{"compound": "cubic V2CdO6", "space_group": "Fm-3m", "system": "at 10 GPa", "method": "PBE", "volume per atom [Å^3/atom]": 11, "experimental value": "V2CdO6 (C2/m) at ambient pressure: volume 12.01 Å³/atom (diffraction)"}
{"compound": "rhombohedral ScKO2", "space_group": "R-3m", "system": "+1.5% uniaxial strain along [1-100]", "method": "LDA", "volume per atom [Å^3/atom]": 13}
{"compound": "4H-ZnS", "space_group": "P63mc", "system": "started as P63mc", "method": "PET-OMAD-S (machine-learned potential)", "volume per atom [Å^3/atom]": 19, "experimental value": "volume 19.81 Å³/atom (4-layer polytype, diffraction)"}
{"compound": "Zr3Nb2Cr3N8", "space_group": "Pm", "method": "MACE-MPA-0 (machine-learned potential)", "volume per atom [Å^3/atom]": 11}